Calculated properties

high-pressure delta-vanadia; mBJ; mean electron effective mass 1.50 electron masses
WMoS₂Te₂ (P3m1), -2% biaxial strain in the (0001) plane; PET-OMAD-S+D3(BJ) (machine-learned potential); volume 19 Å³ per atom
Pb₅SSe₂Te₂ (R3m), +2.4% biaxial strain in the (0001) plane; PBEsol; strain normal to the (0001) plane -2.668 %
Pb₂HgI₆ (P3m1); SevenNet-l3i5+D3(BJ) (machine-learned potential) (remark: without LO-TO splitting); highest zone-center phonon frequency 125 cm⁻¹
MgZrInC (P-6m2); PBEsol; volume 18 Å³ per atom
FeZnTe₂ (P-4m2); rev-vdW-DF2; volume 25 Å³ per atom
NaTiAs (P4/nmm), on the lattice of NaMnAs; PBEsol; density of states within about 0.2 eV of the Fermi level 0.860 states/eV per atom
Ba₂SrSO₆ (Fm-3m); PBEsol; theoretical smallest direct gap 3.591 eV
AgScOSe (Pmm2), on the lattice of AgAlOSe; LDA (remark: doubtful); density of states within about 0.2 eV of the Fermi level 0.214 states/eV per atom
ordered In₀.₃₇₅Al₀.₆₂₅As (P3m1); r²SCAN; density 4.500 g/cm³; mean distance to the nearest neighbour 2.497 Å; lattice constant a 4.114 Å; lattice constant c 27.15 Å; mean distance from the As site to its 4 nearest neighbours 2.530 Å
Cu₂PbO₂ (C2/c), -1.5% biaxial strain in the (010) plane; r²SCAN; longest distance from Pb to its first shell of neighbours 2.471 Å; strain normal to the (010) plane 2.172 %
Mg₂LaNi₉ (R-3m), -1% biaxial strain in the (0001) plane; PBEsol; density of states within about 0.4 eV of the Fermi level 1.008 states/eV per atom; largest spin moment on one atom 0.232 μB; energy relative to the unstrained cell 2.526 meV/atom; mean in-plane stress, positive in tension -2.948 GPa
Hf₂GeO₆ (Immm); PBE (remark: without LO-TO splitting); highest zone-center phonon frequency 658 cm⁻¹
La₂AuCoSb₄ (P-4m2), -0.75% biaxial strain in the (001) plane; LDA; net magnetic moment 0.2 μB per atom
ZrMnAu (C2/m); PBE; net magnetic moment 1.0 μB per atom
ordered TiGa₀.₅Al₀.₅ (P4/mmm), +4.5% uniaxial strain along [110], other dimensions held; LDA; theoretical band gap 0.0 eV
TaP₄ (P4/mmm); PBEsol; volume 16 Å³ per atom
HfTa3O8 (R-3), at 4.5 GPa; r²SCAN; density of states within about 0.4 eV of the Fermi level 0.604 states/eV per atom
NbS2, sheet; MACE-MPA-0 (machine-learned potential); mean in-plane Young's modulus of the sheet 81.38 N/m
Lu₂AgTl (Fm-3m), at 3 GPa; PBEsol; density of states within about 0.2 eV of the Fermi level 0.711 states/eV per atom; mean Fermi velocity 2.951 10⁵ m/s
Pt₃PdGeSi₃ (Pm); SevenNet-l3i5 (machine-learned potential) (remark: without LO-TO splitting); highest zone-center phonon frequency 362 cm⁻¹
Hf₂CO₂ (I-4m2), at 3 GPa; GW (G0W0@PBE); theoretical band gap 1.3 eV
scheelite-type samarium(III) arsenate, -3.6% uniaxial strain along [100]; r²SCAN; largest spin moment on one atom 4.820 μB; uniaxial stress, positive in tension -5.325 GPa
niobium monophosphide (I4₁md); r²SCAN; elastic constant C44 107.1 GPa; Poisson's ratio (Hill average) 0.258; longitudinal speed of sound in a polycrystal 7.317 km/s; transverse speed of sound in a polycrystal 4.179 km/s; elastic Debye temperature 549.4 K [experiment: C44 = 109 GPa (tetragonal non-centrosymmetric, single crystal, 77 K, ultrasound pulse-echo)]
InBAs₂ (P-4m2), +3% biaxial strain in the (001) plane; LDA (remark: without LO-TO splitting); highest zone-center phonon frequency 564 cm⁻¹
Mo₄SSeTe₆ (Pm); LDA; theoretical smallest direct gap 0.665 eV
indium zinc sulfide (Fd-3m), +0.8% uniaxial strain along [111]; PET-OMAD-S (machine-learned potential); energy relative to the unstrained cell 0.448 meV/atom; uniaxial stress, positive in tension 0.878 GPa
A15 Mo₃Ge; SCAN; theoretical band gap 0.0 eV [experiment: band gap = 0 eV (a metal, no gap)]
YScGa₂O₆ (P-3m1); SevenNet-0 (machine-learned potential); bulk modulus 167 GPa
WSSe (P-6m2), -2% biaxial strain in the (0001) plane; GFN1-xTB (tight binding); mean electron effective mass 0.56 electron masses
ordered In₀.₆₂₅Sc₀.₃₇₅N (Cmm2), -0.75% biaxial strain in the (010) plane; PBEsol; lattice constant a 6.943 Å; lattice constant b 7.048 Å; lattice constant c 9.730 Å; density 5.727 g/cm³; mean distance to the nearest neighbour 2.116 Å; shortest distance from N to its first shell of neighbours 2.085 Å
Zr₂Rh₂BiSb (R3m), +1% uniaxial strain along [0001]; PBE; energy relative to the unstrained cell 0.940 meV/atom; uniaxial stress, positive in tension 1.450 GPa